{"compound": "Sr2AuSb", "space_group": "P4/mmm", "method": "LDA", "B_0 [GPa]": 52}
{"compound": "nickel disilicide", "space_group": "Fm-3m", "system": "(110) biaxial strain, ε = +2.25%", "method": "GFN1-xTB (tight binding)", "mean atomic volume [Å³/atom]": 15, "observed": "unstrained NiSi2 (Fm-3m): volume 13.17 Å³/atom (diffraction)"}
{"compound": "MgAs2", "space_group": "I4122", "method": "PBEsol+D3", "elastic stiffness c13 [GPa]": 34.61, "elastic stiffness c33 [GPa]": 91.35, "elastic stiffness c44 [GPa]": 25.11, "Poisson's ratio from the Hill-averaged bulk and shear moduli": 0.344}
{"compound": "YGa2", "space_group": "Cmcm", "method": "PBEsol", "calculated bandgap energy [eV]": 0.0, "observed": "YGa2 (C32, P6/mmm): band gap 0 eV (a metal, no gap)"}
{"compound": "CsCdAs", "space_group": "P4/nmm", "method": "r2SCAN", "E_f [eV atom⁻¹]": -0.6}
{"compound": "Si4C3Ge", "space_group": "P-43m", "method": "MS1", "mean atomic volume [Å³/atom]": 13}
{"compound": "YScZr", "space_group": "P3m1", "method": "SevenNet-l3i5 (machine-learned potential)", "mean atomic volume [Å³/atom]": 26}
{"compound": "MoCuAl", "space_group": "Imma", "method": "BEEF-vdW", "electronic density of states near the Fermi level (within about 0.2 eV) [states/eV per atom]": 0.486}
{"compound": "KLiS", "space_group": "P-6m2", "method": "PBEsol", "G_H [GPa]": 18.64, "polycrystalline Young's modulus (Hill) [GPa]": 45.93, "elastic stiffness c11 [GPa]": 67.27, "elastic stiffness c12 [GPa]": 21.66, "elastic stiffness c13 [GPa]": 9.09}
{"compound": "MgZn4SeTe4", "space_group": "R3m", "method": "HSE06", "mean atomic volume [Å³/atom]": 29}
{"compound": "MgZnSe2", "space_group": "P3m1", "system": "at 3 GPa", "method": "PBE0", "calculated min. direct gap [eV]": 3.555}
{"compound": "Sr2AuAs", "space_group": "R-3m", "method": "PBEsol", "frequency of the lowest Γ-point optical mode (negative values denote imaginary frequencies) [cm^-1]": 62.44}
{"compound": "In2AlAsSb2", "space_group": "P3m1", "system": "(0001) biaxial strain, ε = +2%", "method": "LC-ωPBE", "calculated bandgap energy [eV]": 4.5}
{"compound": "Sr2IrGe", "space_group": "Amm2", "method": "PBEsol", "B_0 [GPa]": 46}
{"compound": "In2B6N5P3", "space_group": "P3m1", "method": "HLE17", "electronic density of states near the Fermi level (within about 0.4 eV) [states/eV per atom]": 0.053}
{"compound": "CdLa3O", "space_group": "Pm-3m", "method": "HSE12s", "mean atomic volume [Å³/atom]": 26}